{"formula": "calciotantite (Ta₄CaO₁₁)", "xc": "DFT (LDA)", "total (electronic + ionic) dielectric constant": 33.0, "experiment": "static permittivity = 52.3 (along c, LCR meter)"}
{"formula": "MgCu2-type cerium dialuminide", "xc": "DFT (LDA)", "G (polycrystalline average) [GPa]": 45.3, "orientation-averaged Young's modulus [GPa]": 115, "isotropic Poisson's ratio": 0.266, "C11 [GPa]": 175, "C12 [GPa]": 34.9, "C13 [GPa]": 34.9, "experiment": "Poisson's ratio = 0.168"}
{"formula": "full-Heusler Ni2HfSn", "sg": "Fm-3m", "xc": "vdW-DF-cx", "longitudinal sound speed cl [km s⁻¹]": 4.57, "transverse sound speed cT [km s⁻¹]": 2.15, "θD [K]": 287, "experiment": "Debye temperature = 280 K (calorimetric, low-temperature specific heat)"}
{"formula": "boron subphosphide", "sg": "R-3m, no. 166", "xc": "r²SCAN0", "calculated direct band gap [eV]": 4.31}
{"formula": "TlPbI3", "sg": "Cmcm", "xc": "vdW-DF3-opt2", "formation enthalpy [eV/atom]": -0.63}
{"formula": "erbium aluminum garnet", "sg": "Ia-3d, no. 230", "xc": "DFT-HSE06", "a [Å]": 11.931, "experiment": "a = 11.98 Å (garnet)"}
{"formula": "CeSn3", "sg": "Pm-3m", "xc": "optB86b-vdW", "remark": "in its own antiferromagnetic order", "magnetic moment per atom [μB per atom]": 0.00}
{"formula": "zircon-type lutetium orthovanadate", "sg": "I4₁/amd, no. 141", "xc": "r²SCANh", "calculated direct band gap [eV]": 4.25, "experiment": "band gap = 3.76 eV (optical absorption)"}